{"compound": "In₄NSb₃", "space_group": "R3m, rhombohedral", "method": "DFT (r2SCAN)", "density ρ [g cm⁻³]": 5.793, "mean NN distance [angstrom]": 2.587, "lattice parameter along the a axis [angstrom]": 4.376, "lattice constant c [angstrom]": 43.48, "mean N-site bond distance (CN = 4) [angstrom]": 2.460}
{"compound": "Ca₂CrTaO₆", "space_group": "C2/m, monoclinic", "method": "DFT (PBEsol)", "cell volume per atom [Å³/atom]": 11.4}
{"compound": "BaSnHf₂O₆", "space_group": "Fm-3m, cubic", "method": "SevenNet-l3i5 (machine-learned potential)", "aggregate compressional wave velocity V_P [km/s]": 5.852, "transverse elastic wave velocity in the polycrystal [km/s]": 3.299, "Debye temperature from elastic constants [K]": 447.6}
{"compound": "RbNiF₃", "space_group": "Pm-3m, cubic", "system": "at the lattice parameters of KNiF₃", "method": "LAK", "largest atomic spin magnetic moment [μB]": 1.724}
{"compound": "RhCo₂Ir₂Al₅", "space_group": "P4/mmm, tetragonal", "system": "at the lattice parameters of RhCo₂Ni₂Al₅", "method": "DFT (r2SCAN)", "mean NN distance [angstrom]": 2.467, "mean Ir-site bond distance (CN = 8) [angstrom]": 2.536}
{"compound": "Sc3BiN", "space_group": "Pm-3m", "system": "on the lattice of Sc3InN", "method": "PET-OMat-S (machine-learned potential)", "Voigt–Reuss–Hill shear modulus [GPa]": 41.12, "Hill-averaged Young's modulus [GPa]": 108.6, "elastic modulus C11 [GPa]": 150.4, "elastic modulus C12 [GPa]": 76.10, "elastic modulus C44 [GPa]": 43.98, "Poisson's ratio from the Hill-averaged bulk and shear moduli": 0.321}
{"compound": "wurtzite InSb", "system": "+1.2% strain applied along the [0001] axis", "method": "DFT (r2SCAN)", "E(ε) − E(0) [meV atom⁻¹]": 1.139, "axial stress under uniaxial loading (tensile positive) [GPa]": 0.875}
{"compound": "Cd₃Pb₂Se₅", "space_group": "Imm2, orthorhombic", "system": "at the lattice parameters of Cd₃Hg₂Se₅", "method": "hybrid DFT (HSE06)", "mean NN distance [angstrom]": 2.637, "mean Pb-site bond distance (CN = 4) [angstrom]": 2.884}
{"compound": "Fe2NiB", "space_group": "Pnma", "system": "+3% shear strain between [001] and [100]", "method": "DFT (PBEsol)", "DOS near E_F (about ±0.4 eV) [states/eV per atom]": 0.882, "near-E_F spin polarization [%]": -13.94, "largest atomic spin magnetic moment [μB]": 1.846, "E(ε) − E(0) [meV atom⁻¹]": 2.724, "σ_shear [GPa]": 3.136}
{"compound": "ScOBr", "space_group": "Pmmn, orthorhombic", "method": "r2SCAN+D3(BJ)", "remark": "doubtful", "harmonic mean of the directional hole effective masses [mₑ]": 1.592}
{"compound": "Sc₂FeCo₃", "space_group": "R-3m, rhombohedral", "system": "-1.6% (0001) biaxial strain", "method": "PBEsol+SOC", "DOS near E_F (about ±0.2 eV) [states/eV per atom]": 1.156, "largest atomic spin magnetic moment [μB]": 1.666, "max. abs. orbital moment on a single atom [μB]": 0.044}
{"compound": "MnPd₃Ag₄", "space_group": "Immm, orthorhombic", "system": "↑↓↑↓ spin stacking of (110) planes", "method": "DFT (r2SCAN)", "cell volume per atom [Å³/atom]": 16.1}
{"compound": "Mn4CdGaC2", "space_group": "P-6m2", "method": "DFT (PBEsol)", "DOS near E_F (about ±0.2 eV) [states/eV per atom]": 0.550, "near-E_F spin polarization [%]": -18.53, "largest atomic spin magnetic moment [μB]": 2.077}
{"compound": "LaLuP₂", "space_group": "R-3m, rhombohedral", "method": "DFT (r2SCAN)", "lattice parameter along the a axis [angstrom]": 4.103, "lattice constant c [angstrom]": 20.07, "density ρ [g cm⁻³]": 6.400, "mean NN distance [angstrom]": 2.863}
{"compound": "LiLuNiGe", "space_group": "F-43m, cubic", "method": "DFT (PBEsol)", "remark": "without LO-TO splitting", "highest phonon wavenumber at q = 0 (without LO–TO splitting) [cm⁻¹]": 402}
{"compound": "RuCo₂AlC", "space_group": "P4/mmm, tetragonal", "method": "MACE-MPA-0 (machine-learned potential)", "elastic modulus C44 [GPa]": 76.19, "Poisson's ratio from the Hill-averaged bulk and shear moduli": 0.305, "aggregate compressional wave velocity V_P [km/s]": 6.740, "transverse elastic wave velocity in the polycrystal [km/s]": 3.569, "Debye temperature from elastic constants [K]": 531.1}
{"compound": "CoAs2O6", "space_group": "P-31m", "method": "optPBE-vdW", "elastic modulus C44 [GPa]": 51.56, "largest atomic spin magnetic moment [μB]": 2.629, "Poisson's ratio from the Hill-averaged bulk and shear moduli": 0.296, "aggregate compressional wave velocity V_P [km/s]": 6.689, "transverse elastic wave velocity in the polycrystal [km/s]": 3.600, "Debye temperature from elastic constants [K]": 549.6, "lab value": "ordered moment = 2.66 μB (for Co, low-temperature neutron powder diffraction)"}
{"compound": "Ag₇Zr₆F₃₁", "space_group": "R-3, rhombohedral", "system": "uniaxially strained by +1% along [11-20], zero transverse strain", "method": "hybrid DFT (HSE06)", "calculated bandgap [eV]": 4.91}
{"compound": "Ag₂In₅", "space_group": "C2/m, monoclinic", "method": "DFT (PBEsol)", "mean Ag-site bond distance (CN = 6) [angstrom]": 2.922}
{"compound": "V₃MoC₄", "space_group": "P4/mmm, tetragonal", "system": "at the lattice parameters of V₃CrC₄", "method": "mBEEF", "DOS near E_F (about ±0.2 eV) [states/eV per atom]": 0.478}
{"compound": "CaMg₂Hg₃O₆", "space_group": "C2/m, monoclinic", "method": "DFT (PBEsol)", "harmonic mean of the directional hole effective masses [mₑ]": 1.244}
{"compound": "Cr3Al4", "space_group": "I4/mmm", "system": "-1.6% biaxial strain in the (001) plane", "method": "DFT (PBEsol)", "DOS near E_F (about ±0.2 eV) [states/eV per atom]": 0.482, "near-E_F spin polarization [%]": -10.45, "largest atomic spin magnetic moment [μB]": 1.839, "magnetocrystalline anisotropy K per atom (K > 0 for an easy axis) [meV atom⁻¹]": 0.023, "magnetocrystalline anisotropy constant K (K > 0 for an easy axis) [MJ/m³]": 0.277, "orbital part of the moment on the most strongly magnetic element [μB]": 0.001}
{"compound": "TaHfC₂", "space_group": "C2/m, monoclinic", "method": "DFT (r2SCAN)", "heat of formation [eV atom⁻¹]": -0.98}
{"compound": "γ-TiAl", "system": "+2.25% strain applied along the [110] axis", "method": "r2SCAN+rVV10", "calculated bandgap [eV]": 0.00, "lab value": "unstrained TiAl (phase not stated): band gap = 0 eV (metallic, no gap)"}